Al$_2$BN$_5$Sc$_2$ (R3m, No. 160) / PET-MAD-S 1.6 (machine-learned potential) / wavenumber of the lowest-lying optical phonon at the Brillouin zone centre (negative if imaginary): -191.1 cm^-1
wurtzite CdSe (P6$_3$mc, No. 186) / PBE+D3(BJ) / wavenumber of the lowest-lying optical phonon at the Brillouin zone centre (negative if imaginary): 27.95 cm^-1
cubic NaTaO3 (Pm-3m) / LDA (remark: doubtful) / wavenumber of the lowest-lying optical phonon at the Brillouin zone centre (negative if imaginary): -69.91 cm^-1
GaP (P6$_3$mc, No. 186), with the lattice vectors of InP / BLYP / wavenumber of the lowest-lying optical phonon at the Brillouin zone centre (negative if imaginary): 78.20 cm^-1
Au$_5$Br$_4$H (I4/mmm, No. 139) / r2SCAN+D3(BJ) / wavenumber of the lowest-lying optical phonon at the Brillouin zone centre (negative if imaginary): -489.4 cm^-1
AlCoRhTi (Pmmm, No. 47) / PET-OMat-S (machine-learned potential) / wavenumber of the lowest-lying optical phonon at the Brillouin zone centre (negative if imaginary): 160.1 cm^-1
InLi$_2$Pd (F$\bar{4}$3m, No. 216) / PBEsol / wavenumber of the lowest-lying optical phonon at the Brillouin zone centre (negative if imaginary): 144.3 cm^-1
OsO3 (Pm-3m) / PBEsol / wavenumber of the lowest-lying optical phonon at the Brillouin zone centre (negative if imaginary): 321.0 cm^-1
CGe$_4$Si$_4$Ta (Cm, No. 8) / PET-MAD-S 1.6 (machine-learned potential) / wavenumber of the lowest-lying optical phonon at the Brillouin zone centre (negative if imaginary): 55.90 cm^-1
calcite CaCO3 (R-3c) / PBEsol / wavenumber of the lowest-lying optical phonon at the Brillouin zone centre (negative if imaginary): 98.33 cm^-1 / average high-frequency dielectric constant: 2.794 / directionally averaged long-wavelength refractive index: 1.671 / birefringence n$_∥$ − n$_⊥$ relative to the optic axis: -0.192; vs experiment: electronic permittivity = 2.63 (in the basal plane, infrared reflectance), refractive index = 1.599 (calcite, geometric mean of ordinary (twice) and extraordinary indices), size of the birefringence = 0.172 (chalk pigment)
SeTe (P4/mmm, No. 123), under uniaxial strain of -2.25% in the [110] direction / PBEsol / wavenumber of the lowest-lying optical phonon at the Brillouin zone centre (negative if imaginary): 87.08 cm^-1
HfSi7C8 (P3m1) / PET-OMat-S (machine-learned potential) / wavenumber of the lowest-lying optical phonon at the Brillouin zone centre (negative if imaginary): -71.82 cm^-1
HfSSe (P2$_1$/m, No. 11), under uniaxial strain of +1.6% in the [001] direction / r2SCAN+rVV10 / wavenumber of the lowest-lying optical phonon at the Brillouin zone centre (negative if imaginary): 57.67 cm^-1
CdHg$_3$Se$_4$ (P$\bar{4}$3m, No. 215), -0.5% isotropic strain within the (001) plane / Stillinger-Weber (force field) / wavenumber of the lowest-lying optical phonon at the Brillouin zone centre (negative if imaginary): 66.10 cm^-1
As$_2$BeGe (R3m, No. 160) / LDA (remark: doubtful) / wavenumber of the lowest-lying optical phonon at the Brillouin zone centre (negative if imaginary): 74.22 cm^-1
Zr3Si3N8 (R-3m) / PET-OMat-S+D3(BJ) (machine-learned potential) / wavenumber of the lowest-lying optical phonon at the Brillouin zone centre (negative if imaginary): 119.8 cm^-1